DFT results

Zn₅MgSe₄Te₂ (P31m) | DFT (PBEsol) | cell volume per atom: 24.8 A^3/atom
VZr₄HfN₆ (P3m1) | N12 (remark: not the ground state; doubtful) | cell volume per atom: 11.1 A^3/atom
Ag₈ScHf (P4/m) | MACE-MPA-0 (machine-learned potential) | cell volume per atom: 18.3 A^3/atom
MoTiN (Pmn2₁) | BEEF-vdW | cell volume per atom: 12.2 A^3/atom
RhAsSe (P2₁3) | TM | cell volume per atom: 17.5 A^3/atom
CoZrSi (P4/nmm) | SevenNet-0 (machine-learned potential) | cell volume per atom: 15.0 A^3/atom
Al₃Ga₂As₃Sb₂ (Imm2), +3% biaxial strain in the (001) plane | MACE-MPA-0+D3(BJ) (machine-learned potential) | cell volume per atom: 25.5 A^3/atom
AuGeSeS2 (C2/m) | HSE06+D3(BJ) | cell volume per atom: 21.9 A^3/atom
Ga₃InSb₄ (Cm) | DFT (r2SCAN) | cell volume per atom: 30.4 A^3/atom
digallium pentatelluride (I4/m), -1.2% biaxial strain in the (001) plane | DFT (r2SCAN) | cell volume per atom: 32.1 A^3/atom
Ge₄AsP₃ (I4mm), at 3 GPa | vdW-DF3-opt1 | cell volume per atom: 17.8 A^3/atom
Cd₂SSe (I4̄2d) | N12 | cell volume per atom: 26.5 A^3/atom
CoTaSi (Cmcm) | MACE-MPA-0 (machine-learned potential) | cell volume per atom: 13.3 A^3/atom
SrCuSi (I41md) | r2SCAN+SOC | cell volume per atom: 22.2 A^3/atom
scandium orthoniobate (Cmc2₁), +1.6% biaxial strain in the (001) plane | AM05 | cell volume per atom: 13.0 A^3/atom
WRuNi2 (I4/mmm) | WC | cell volume per atom: 12.5 A^3/atom
scandium digermanide (Cmcm), +2.4% uniaxial strain along [001] | DFT (r2SCAN) | cell volume per atom: 18.6 A^3/atom
HgCdSe₂ (P3m1), 3 + 3 superlattice | Stillinger-Weber (force field) | cell volume per atom: 27.9 A^3/atom
CuMo (Pmma) | hybrid DFT (HSE06) | cell volume per atom: 13.7 A^3/atom
Al2InGaN4 (Amm2) | DFT (PBEsol) | cell volume per atom: 11.9 A^3/atom
AuTi₃ (Cmcm) | DFT (r2SCAN) | cell volume per atom: 16.8 A^3/atom [lab value: AuTi3 (Pm-3m): volume 17.83 Å³/atom (diffraction)]
V₂NbC (Cmcm) | DFT (r2SCAN) | cell volume per atom: 11.8 A^3/atom
ZrLa₂CaO₆ (R3) | optB86b-vdW | cell volume per atom: 14.9 A^3/atom
Cu₄PdNb (F4̄3m) | hybrid DFT (HSE06) | cell volume per atom: 13.1 A^3/atom